Calculated properties

Formula, Symmetry, System, experimental value, Theory, Remark, Net magnetic moment [μB per atom]
NaMgMnF6, C2/c, -, -, r²SCAN, -, 0.45
Co2NiCu2, Imm2, -, -, PBEsol, -, 0.76
FeI2 (iron(II) iodide), -, "sheet, uniaxial ε = +2% along the shortest lattice translation", -, PBEsol, -, 1.33
WCoGe, P-62m, -, -, PBE, -, 0.35
TiFeCoPt, P4mm, under uniaxial strain of +2% in the [110] direction, -, PBE, -, 0.85
Hf4IrNi, F-43m, -, -, PBE, -, 0.00
A-site-ordered BaLaMn2O6, -, ferromagnetically ordered, "BaLaMn2O6 (A-site ordered perovskite, tetragonal, P4/mmm): saturation moment per atom = 0.6 μB (in 5 T field, magnetization)", PBE, -, 0.70
MoReS4, P-6m2, -, -, r²SCAN, -, 0.14
ZrCr2N3, P-3m1, -, -, optB86b-vdW, -, 0.82
MnCoNi6, P4/mmm, +1.6% biaxial strain in the (001) plane, -, PBE, -, 1.11
layered lithium nickel oxide, R-3m, +1.5% equibiaxial strain in (0001), -, revPBE, -, 0.25
Co3PO4F3, R3, -, -, r²SCAN, -, 0.00
W2TiReS8, P3m1, under uniaxial strain of +1% in the [11-20] direction, -, PBE+D3(BJ), -, 0.03
WCrO4, P-421m, -, -, r²SCAN, -, 0.00
Ir2Co5Ni, C2/m, -, -, PBE, -, 1.15
Mn2Sb (dimanganese antimonide), P4/nmm, "+4.5% shear, axes [001] and [110]", "unstrained Mn2Sb (tetragonal, P4/nmm): saturation moment per atom = 0.627 μB", PBEsol, not the ground state, 1.67
VWO5, I4mm, keeping the HfWO5 lattice, -, PBEsol, -, 0.14
CsBaVF7, Cmcm, -, -, r²SCAN, -, 0.10
FeNbAs2Cl2, P-6m2, spins alternating (0001) planes, -, PBEsol, -, 0.00
MnFeNiO4, Imma, -0.8% uniaxial strain along [100], -, PBEsol, -, 0.14
Mn3Co6Ga2Si, I4/mmm, +1% equibiaxial strain in (001), -, PW91, -, 1.09
Cu4FeAs2O10, P-1, -, -, r²SCAN, -, 0.12
perovskite gadolinium scandate, -, +1% equibiaxial strain in (001), -, PBE, -, 1.40
Nb3MoCo8, P-4m2, -, -, PBEsol, -, 0.00
MoCoZn2, P4/mmm, -, -, r²SCAN, -, 0.46
BaCaV2O7, Immm, -, -, PBE+U, -, 0.00
FeCoNi, Imm2, under uniaxial strain of +2% in the [100] direction, "unstrained Fe0.333Co0.333Ni0.333 (alloy, Fm-3m): saturation moment per atom = 1.702 μB (5 K, SQUID magnetometry)", PBE, -, 1.60
ZrV3O8, C2/m, under uniaxial strain of -2% in the [010] direction, -, PBE, -, 0.25
CrMnNi2As2, P-62m, +1.5% equibiaxial strain in (0001), -, PBEsol, -, 0.98
MnWO4 (manganese tungstate), Cmmm, ferromagnetic (001) sheets with alternating magnetization, -, PBEsol, -, 0.00
Co2NCl, P3m1, -, -, rSCAN, -, 0.80
Sr2LaCo3O7, P2, -, -, r²SCAN, -, 0.61